At the r2SCAN+U level, strontium ferrate(IV) [R3̄m] shows a maximum local moment m_max of 3.53 μ_B and a saturation magnetization of 0.00 T. Measurements on SrFeO3 (Pm-3m) find an ordered moment of 2.96 μB (for Fe, at 2 K, by neutron diffraction, on a single crystal) and a saturation moment per atom of 0.7 μB (in a saturating field, 4 K, pulsed-field magnetization along [111]). At the r2SCAN+U level, CrGeO₄ [I4₁/a] (remark: the magnetic order is undecided) shows a maximum local moment m_max of 1.82 μ_B and a saturation magnetization of 0.41 T.